- MoTiTa₂S₈ (Pmm2), neutral Mo(Ta) (site 2 of 2), supercell size: 24 atoms: optB88-vdW density of states within about 0.4 eV of the Fermi level 0.591 states/eV per atom
- C15 Ir₂Y (Fd-3m): PBEsol (remark: doubtful: the average over energy may be far from the value at the Fermi level itself, and can even change the other way) density of states within about 0.4 eV of the Fermi level 0.729 states/eV per atom
- WVC2 (Pmm2), B substituting for C (next to 4 V and 2 W), 25% B: SCAN density of states within about 0.4 eV of the Fermi level 0.773 states/eV per atom
- HfTi2N3 (P-3m1): PBEsol density of states within about 0.4 eV of the Fermi level 0.376 states/eV per atom
- Pd₂CaGe₂ (I4/mmm), Pb(Ge), 1 out of 10: LDA density of states within about 0.4 eV of the Fermi level 0.459 states/eV per atom
- PdNiGe (Pmn21): r2SCAN density of states within about 0.4 eV of the Fermi level 0.358 states/eV per atom
- B2 AlPd (Pm-3m), neutral Al(Pd), supercell size: 32 atoms: PBE density of states within about 0.4 eV of the Fermi level 0.303 states/eV per atom
- W₂NbCN₂ (P-6m2), -2.4% biaxial strain in the (0001) plane, indexed on the ordered cell: LDA density of states within about 0.4 eV of the Fermi level 0.268 states/eV per atom
- MoWTe₄ (P2₁/m), Cl(Te) (site 3 of 4), 1 out of 16: PBE+D3(BJ) density of states within about 0.4 eV of the Fermi level 0.345 states/eV per atom
- Fe (iron) (I4/mmm), neutral Hᵢ, supercell size: 32 atoms: PBE density of states within about 0.4 eV of the Fermi level 1.253 states/eV per atom, spin polarisation near the Fermi level 1.46 %, net spin moment of the cell 0.537 μB, largest spin moment on one atom 1.709 μB
- Ga₆PNAs₃Sb (P1), Si(As) (site 3 of 3), 1 out of 12: PBE density of states within about 0.4 eV of the Fermi level 0.102 states/eV per atom
- SnSi4C3Ge2 (P3m1), neutral Ge vacancy (4-fold site), 30-atom cell: RPBE+D3 density of states within about 0.4 eV of the Fermi level 0.153 states/eV per atom
- CuIn₂ (Fm-3m), neutral Cu(In), supercell size: 24 atoms: PBEsol+D3(BJ) density of states within about 0.4 eV of the Fermi level 0.348 states/eV per atom
- NbTiHf₂N₄ (P2/m), Zr(Hf) (site 2 of 2), 1 out of 8: PBE density of states within about 0.4 eV of the Fermi level 0.391 states/eV per atom
- InBP2 (R3m), Zn substituting for In, 1 in 7: LDA density of states within about 0.4 eV of the Fermi level 0.133 states/eV per atom
- HfGe (P-3m1): LDA density of states within about 0.4 eV of the Fermi level 0.660 states/eV per atom
- Ru₄Mo (P-6m2), Co(Ru) (site 3 of 5), 12.5% Co substitution: revPBE density of states within about 0.4 eV of the Fermi level 0.974 states/eV per atom, spin polarisation near the Fermi level -3.23 %, largest spin moment on one atom 1.370 μB
- Re₇B₃ (P6₃mc), S(B), 16.7% S substitution: RPBE density of states within about 0.4 eV of the Fermi level 0.571 states/eV per atom
- Ta₂W₂S₃Te₃Se₂ (P3m1), Bi(Ta) (6-fold site), 12.5% Bi substitution: rVV10 (remark: doubtful: the cells may differ in a second way, such as a distortion that only some of them made, so their differences needn't come from the stated change) density of states within about 0.4 eV of the Fermi level 0.440 states/eV per atom
- Re₂W₂S₄TeSe₃ (Pm): vdW-DF density of states within about 0.4 eV of the Fermi level 0.394 states/eV per atom
- half-Heusler MnNiSb: PBEsol density of states within about 0.4 eV of the Fermi level 0.289 states/eV per atom, largest spin moment on one atom 3.542 μB [observed: ordered moment = 3.85 μB (for Mn, XMCD sum rules)]
- Ti₅ZrN₆ (C2/m): LDA density of states within about 0.4 eV of the Fermi level 0.424 states/eV per atom
- Ga3In2Sb5 (R3m), Ge substituting for Sb (site 5 of 5), 20% Ge: PBEsol density of states within about 0.4 eV of the Fermi level 0.249 states/eV per atom
- Ti₂SiGe (P2/m), Ga(Ge), (001) biaxial strain ε_∥ = +1.5% (ordered-cell indexing), 1 of 6 sublattice sites: PBE density of states within about 0.4 eV of the Fermi level 0.614 states/eV per atom
- Ga₅PN₂As₂ (Cm): RPBE density of states within about 0.4 eV of the Fermi level 0.086 states/eV per atom
- cubic zirconium carbide: PBEsol density of states within about 0.4 eV of the Fermi level 0.153 states/eV per atom
- V₂H (divanadium hydride) (I4₁/amd), Ni(V), 12.5% Ni substitution: LDA density of states within about 0.4 eV of the Fermi level 0.695 states/eV per atom
- SnGeSi (P-3m1), P(Si), 1 out of 8: PBE density of states within about 0.4 eV of the Fermi level 0.136 states/eV per atom
- Ta2W2GeSi7 (Imm2), neutral Si vacancy (site 3 of 7), 24-atom cell: LDA density of states within about 0.4 eV of the Fermi level 0.381 states/eV per atom
- Ti3VO8 (Cmmm), neutral H interstitial, 24-atom cell: r2SCAN density of states within about 0.4 eV of the Fermi level 0.183 states/eV per atom, net spin moment of the cell 3 μB, largest spin moment on one atom 1.040 μB
- PbTiSe3 (R3m), Nb substituting for Ti, 25% Nb: PBEsol density of states within about 0.4 eV of the Fermi level 0.487 states/eV per atom
- Zr₃CN₂ (P-3m1): PBEsol density of states within about 0.4 eV of the Fermi level 0.283 states/eV per atom